First-principles data

We ran PET-MAD-S 1.6 (machine-learned potential) on a neutral Cu-on-S antisite in lautite (CuAsS) (space group Pnma) (24-atom cell, from the pure elements) and found that its formation energy is 2.7 eV.

When an aluminum dopant on a titanium site in hexagonal Ti3Si3N8 (space group P-6, No. 174) (1 in 6) is calculated with LDA (remark: doubtful: it includes the strain energy of another functional's geometry), the substitution energy is 1.8 eV.

We ran LDA on trigonal TaMoSSe3 (space group P3m1, No. 156) (under +1% of biaxial strain in the (0001) plane) (remark: doubtful) and found that its density of states within about 0.4 eV of the Fermi level is 0.379 states/eV per atom.

We ran LDA on Ti2MoN3 (space group Immm) and found that its density of states within about 0.4 eV of the Fermi level is 0.445 states/eV per atom.

When an indium dopant on a zinc site in orthorhombic lithium zinc antimonide (LiZnSb) (space group Cmc21, No. 36) (1 in 8) is calculated with GGA-PBEsol (remark: doubtful), the lattice constant b is 7.554 Å.

When an isolated sheet of monoclinic WMoVS6 (space group Cm, No. 8) (2 layers) is calculated with rev-vdW-DF2, the density of states within about 0.2 eV of the Fermi level is 0.425 states/eV per atom.

We ran MACE-MPA-0+D3(BJ) (machine-learned potential) on MgCd3Zn4O8 (space group P3m1) and found that its elastic constant C44 is 21.46 GPa, its highest zone-centre vibration of the computed cell is 551.3 cm⁻¹, its energy of mixing from CdZnO2 and MgZnO2 in the P3m1 structure is 0.146 meV/atom, its Poisson's ratio (Hill average) is 0.390, its longitudinal speed of sound in a polycrystal is 5.080 km/s and its transverse speed of sound in a polycrystal is 2.161 km/s.

When the (110) surface of tetragonal NiCu5 (space group P4/mmm, No. 123) (7.1 Å film) is calculated with GGA-PBE (remark: doubtful), the density of states within about 0.2 eV of the Fermi level is 0.504 states/eV per atom.

We ran GGA-PBE on the (11-20) surface of TiMoN2 (space group P-6m2) (7.1 Å film) (remark: doubtful: it includes the strain energy of another functional's geometry) and found that its surface energy is 2.8 J/m2.

When the (100) surface of monoclinic WMoIn2As2 (space group C2/m, No. 12) (18.7 Å film) is calculated with GGA-PBE (remark: doubtful: it includes the strain energy of another functional's geometry), the surface energy is 0.1 J/m2.

When rhombohedral AsP (space group R3m, No. 160) is calculated with rev-vdW-DF2, the shear modulus (Hill average) is 45.07 GPa, the Young's modulus (Hill average) is 106.6 GPa, the energy of mixing from As and P in the R-3m structure is 39.89 meV/atom and the Poisson's ratio (Hill average) is 0.183.

We ran PBE+D3(BJ) on KInTe2 (space group I4/mcm) and found that its volume is 33 Å³/atom. As measured, it has a volume of 33.78 Å³/atom (296 K, diffraction).

When the (100) surface of orthorhombic GeSiO4 (space group Pmn21, No. 31) (8.4 Å film) is calculated with rev-vdW-DF2 (remark: doubtful: it includes the strain energy of another functional's geometry), the surface energy is 2.2 J/m2.

We ran r²SCAN+rVV10 on an isolated sheet of monoclinic In5GaTe2Se4 (space group Cm, No. 8) (2 layers) and found that its computed smallest direct gap is 1.218 eV.

When the (010) surface of CdZnO2 (space group Cm) (6.8 Å film) is calculated with HSE, the ionization energy is 6.8 eV.

We ran GW (G0W0 from PBE) on monoclinic In2GaAlS6 (space group Cm, No. 8) and found that its computed band gap is 1.9 eV.

When a neutral hydrogen interstitial defect in orthorhombic boron nitride (BN) (space group Fmm2, No. 42) (24-atom cell) is calculated with HSE (remark: doubtful: the moment doesn't fit the electron count, so bands are partly filled on this k-mesh), the computed widest gap near the Fermi level is 3.959 eV, the computed gap between filled and empty levels is 0.000 eV, the net spin moment of the cell is 0.750 μB and the largest spin moment on one atom is 0.068 μB. Experiment gives undoped BN (phase not stated) a band gap of 6.4 eV (300 K, indirect).

When WMo2S3Se3 (space group Cm) is calculated with rev-vdW-DF2 (remark: doubtful), the mean electron effective mass is 0.58 m_e.

When the (100) surface of orthorhombic InBAlAs3 (space group Imm2, No. 44) (5.7 Å film) is calculated with PET-OMat-S (machine-learned potential), the surface energy is 0.6 J/m2.

We ran GGA-PBE on the (11-20) surface of TaNbMo3 (space group R3m) (6.8 Å film) and found that its mean distance to the nearest neighbour is 2.692 Å, its distance between the film's outermost nuclei is 4.538 Å and its shortest distance between two atoms is 2.646 Å.

When rhombohedral VGaO3 (space group R-3, No. 148) is calculated with AM05, the computed band gap is 0.0 eV.

We ran GGA-PBEsol on Al substituting for Ni in L12 MnNi3 (space group Pm-3m) (4.17% Al) (remark: doubtful) and found that its density of states within about 0.4 eV of the Fermi level is 0.907 states/eV per atom and its spin polarisation near the Fermi level is 19.51 %.

When trigonal Ta3Mo2WN6 (space group P3, No. 143) is calculated with GGA-PBEsol, the energy of mixing from TaMoN2 and TaWN2 in the P-6 structure is -0.191 meV/atom.

When the (11-20) surface of GeSi5C2 (space group R3m) (8.2 Å film) is calculated with PET-OMat-S (machine-learned potential), the surface energy is 0.7 J/m2.

We ran r²SCAN on tetragonal LaBi2Pb (space group P4/mmm, No. 123) and found that its formation energy is -0.6 eV/atom.

When the (100) surface of orthorhombic CaAg (space group Cmcm, No. 63) (6.2 Å film) is calculated with GGA-PBE, the surface energy is 0.7 J/m2.

When the (010) surface of SrCaH4 (space group Pmc21) (13.9 Å film) is calculated with GGA-PBEsol, the surface energy is 0.7 J/m2.

When tetragonal Zr4CuHg (space group P4/mmm, No. 123) is calculated with SevenNet-l3i5 (machine-learned potential), the formation energy is -0.1 eV/atom.

When a sheet of 3R-NbS2 (space group R3m) (1 layer) is calculated with PBE+D3(BJ), the cleavage energy is 0.5 J/m2.

We ran PBE+D3 on cubic BaCd (space group Pm-3m, No. 221) and found that its density of states within about 0.4 eV of the Fermi level is 0.799 states/eV per atom and its highest zone-centre vibration of the computed cell is 81.35 cm⁻¹.

We ran GGA-PBE on a (110) slab of WGeSi (about 14 Å thick, with Pt for the outermost Ge) and found that its mean distance to the nearest neighbour is 2.615 Å, its height between the outermost atoms is 12.01 Å and its distance from a replaced site to the nearest atom of the rest of the film is 2.675 Å.

We ran GGA-PBE on the (001) surface of rock-salt ZrN (space group Fm-3m) (13.8 Å film) and found that its density of states within about 0.2 eV of the Fermi level is 0.303 states/eV per atom.